CsCl-type CdO
functional: r2SCAN
formation enthalpy: -0.84 eV atom⁻¹
experimental value: CdO (rock salt, Fm-3m): formation enthalpy -257 kJ/mol, or -1.33 eV/atom (298.15 K, dissolution calorimetry in 37% HCl)

orthorhombic Ta<sub>2</sub>Al [No. 69], on the lattice of Mo2Al
functional: r2SCAN+SOC
average DOS within approximately ±0.2 eV of the Fermi level: 0.717 states/eV per atom
Fermi-surface average of v<sub>F</sub>: 4.530 10⁵ m/s